formula	symmetry	system	experimental value	functional	remark	workfunction [eV]
Hf₂Co₂Au (100)	P4/mbm, No. 127	10.4 Å film	-	hybrid DFT (HSE06)	-	3.83
Mn₂IrAl (110)	F-43m, No. 216	4.1 Å film	-	DFT-PBEsol	-	4.47
Ir3Rh	I4/mmm	(100) surface, 7.6 Å film	-	DFT-PBEsol	-	5.58
LaCu₂SnSb (110)	P4/nmm, No. 129	6.6 Å film	-	r²SCAN+SOC	doubtful: the cells may differ in a second way, such as a distortion that only some of them made, so their differences needn't come from the stated change	4.10
Pd₃Bi (100)	Pmma, No. 51	21.1 Å film	-	hybrid DFT (HSE06)	-	4.53
RuNiGeSi	P21	(001) surface, 13.9 Å film	-	DFT (r2SCAN)	-	4.48
fluorite-type iron disilicide (110)	-	7.6 Å film	FeSi2 (Cmce): work function = 4.7 eV (film, ultraviolet photoelectron spectroscopy)	DFT (r2SCAN)	-	4.84
WCoNi₂Si₅ (11-20)	P3m1, No. 156	3.7 Å film	-	DFT (r2SCAN)	-	4.74